- PdTeSe (space group C2/m), (010) surface, 5.9 Å film: DFT (PBE) work function φ 5.01 eV
- orthorhombic PdNi3 (space group Pmmm, no. 47): DFT-LDA total magnetic moment per atom 0.55 μ_B/atom [lab value: Ni0.75Pd0.25 (alloy, Fm-3m): saturation moment per atom = 0.59 μB]
- hexagonal InAlO3 (space group P63/mmc, no. 194), Mg on the Al site (Mg_Al), substitution level 1/6: SevenNet-l3i5+D3(BJ) (machine-learned potential) ΔE_sub 2.12 eV
- fcc Co, (110) surface, t_film = 6.2 Å: DFT (PBE) average nearest-neighbor distance ⟨dNN⟩ 2.384 Å, film thickness measured between the outermost atomic centers 4.735 Å, shortest interatomic distance d_min 2.368 Å
- graphite (C) (space group P63/mmc, no. 194), neutral interstitial H (H_i), supercell of 36 atoms: MS2 calculated E_gap (HOMO-LUMO) 0.041 eV
- rhombohedral ScGaMgO4 (space group R3m, no. 160), (11-20) surface, t_film = 5.0 Å: DFT (PBEsol) conduction band minimum below the vacuum level 2.54 eV
- monoclinic PdPt2Co3O6 (space group C2/m, no. 12), (010) surface, t_film = 8.4 Å: DFT-LDA density of states within about 0.2 eV of the Fermi energy 0.621 states/eV per atom, spin polarisation near the Fermi level -26.47 %, max. atomic spin moment ms 1.448 μ_B
- zinc-blende InP, (110) surface, t_film = 10.5 Å: r2SCAN meta-GGA conduction band minimum below the vacuum level 4.04 eV [lab value: electron affinity = 4.4 eV ((110) face, derived from the photoelectric threshold)]
- rock-salt LaSb, (110) surface, t_film = 11.4 Å: DFT (PBEsol) average nearest-neighbor distance ⟨dNN⟩ 3.179 Å, film thickness measured between the outermost atomic centers 9.210 Å, shortest interatomic distance d_min 3.108 Å
- rhombohedral NiClI (space group R3m, no. 160): PBE+D3(BJ) V/N 23.9 Å^3/atom
- trigonal Te (space group P3121), Bi substituting for Te, 1 in 27: SevenNet-0 (machine-learned potential) (remark: doubtful: it includes the strain energy of another functional's geometry) ΔE_sub -0.35 eV
- Hg4Se3Te (space group P3m1), Ag substituting for Hg (site 1 of 4), 1 in 16: WC (remark: doubtful: the moment doesn't fit the electron count, so bands are partly filled on this k-mesh) cell spin magnetic moment 0.573 μ_B, max. atomic spin moment ms 0.109 μ_B
- monoclinic Sn3SSe5 (space group Cm, no. 8), freestanding sheet, 2 layers thick: r²SCAN+D3(BJ) (remark: doubtful) average electron effective mass 0.33 mₑ
- trigonal Zn3SeTe2 (space group P3m1, no. 156), (11-20) surface, t_film = 6.3 Å: HSE06@PBE E_vac − E_VBM 5.88 eV
- CoFe (space group Cmme): DFT (PBEsol) density of states within about 0.2 eV of the Fermi energy 1.127 states/eV per atom, mean carrier speed at the Fermi energy 2.704 10⁵ m/s, spin polarisation near the Fermi level -57.50 %, max. atomic spin moment ms 2.419 μ_B [lab value: CoFe (Pm-3m): ordered moment = 2.9 μB (for Fe, ordered alloy, neutron diffraction and magnetometer)]
- orthorhombic SnGeN2 (space group Ima2, no. 46), (010) surface, t_film = 3.8 Å: SCAN conduction band minimum below the vacuum level 4.14 eV